In experiments on unstrained MoN (P63mc), the volume is 10.01 Å³/atom (diffraction). PBEsol predicts that delta3-molybdenum mononitride (ε_biax = -3% in the (0001) plane) has a cell volume per atom of 9 Å³ per atom.
Experiment gives Al0.5In0.5N (alloy, wurtzite, P63mc) an optical gap of 2.56 eV (film, sputtered on sapphire, degenerate n-type 10^20-10^21 cm-3, Burstein-Moss shifted). GW (G₀W₀@LDA) gives InAlN2 (space group P3m1) a calculated band gap of 1.9 eV.
PET-MAD-S 1.6+D3(BJ) (machine-learned potential) gives Ca2SnZrO6 (space group Fm-3m) (pressurized to 10 GPa) a cell volume per atom of 13 Å³ per atom.
r2SCAN predicts that TaTi3Si2Ge2 (space group Pmmm) has a cell volume per atom of 16 Å³ per atom.
PBEsol predicts that W2MoSi6 (space group C222) (-1.5% uniaxial strain along [001], other dimensions held) (remark: without LO-TO splitting) has an ω_max(Γ) of 443 cm^-1.
PBEsol gives CoZnO2 (space group Cm) a lattice constant a of 5.484 angstrom, a b-axis lattice constant of 3.190 angstrom, a unit-cell parameter c of 5.245 angstrom, a ρ_calc of 5.657 g cm⁻³, an avg. NN distance r_NN of 1.930 angstrom and a β angle of the conventional unit cell of 90.03 degrees.
PBEsol predicts that TiTa2W2Cr (space group C2/m) (+3.6% [100] uniaxial strain) has a cell volume per atom of 16 Å³ per atom.
r²SCAN+D4 predicts that Cd2Zn3Se4Te (space group Imm2) (remark: doubtful) has a direction-averaged hole mass m_h (harmonic mean) of 0.296 m0.
RPBE+D3 predicts that SnGeSe4 (space group P-3m1) ([0001], [1-100] shear strain component = +3%) has a density of electronic states g(E) within roughly 0.4 eV on either side of the Fermi level of 0.248 states/eV per atom.
As measured, CsBr (Pm-3m) has a band gap of 7.18 eV. PBEsol gives rock-salt caesium bromide a calculated minimum direct band gap of 4.162 eV.
In the lab, unstrained CaMnSi (P4/nmm) shows an ordered moment of 3.3 μB (for Mn, roughly, by neutron diffraction). PBE predicts that CaMnSi (space group P4/nmm) (-0.75% [001] uniaxial strain) has a density of electronic states g(E) within roughly 0.2 eV on either side of the Fermi level of 0.741 states/eV per atom, a spin polarization around the Fermi energy of -14.95 % and a largest atomic spin magnetic moment of 2.047 μB.
PET-OMAD-S (machine-learned potential) predicts that GeSi3O8 (space group C2/m) (-1% biaxial strain in the (100) plane) has a cell volume per atom of 8 Å³ per atom.